First-principles data

ordered Mg0.5Zn0.5O in P-6m2 by MACE-MPA-0+D3(BJ) (machine-learned potential) -> cell volume per atom 11.3 A^3/atom
Ga2InBP4 in Amm2 by HSE06 -> cell volume per atom 19.3 A^3/atom
Al3CuRh2 in P4/mmm by PET-OMat-S (machine-learned potential) -> cell volume per atom 13.5 A^3/atom
Cu3Ag7 in P4/mmm by PBEsol -> cell volume per atom 15.1 A^3/atom
Bi2PbTeSe3 in P2/m by rev-vdW-DF2 -> cell volume per atom 30.6 A^3/atom
Pt2Rh3Ir2 in P-1 by HSE06 -> cell volume per atom 14.1 A^3/atom
Cu2YbLiP2 in P-3m1 by r2SCAN -> cell volume per atom 14.7 A^3/atom
ZnRu2Y3 in P4/mmm by PBEsol -> cell volume per atom 20.0 A^3/atom
Nb3W2Mo in P4/mmm by MACE-MPA-0 (machine-learned potential) -> cell volume per atom 17.0 A^3/atom
WPd4 in R-3m by PBEsol -> cell volume per atom 14.7 A^3/atom
HgMg3Te2Se2 in Cmm2 by PBEsol+D3 -> cell volume per atom 29.1 A^3/atom
MnO2 in Fd-3m by r2SCAN (remark: not the ground state) -> cell volume per atom 10.8 A^3/atom; vs lab value: MnO2 (P42/mnm): volume = 9.24 Å³/atom (diffraction)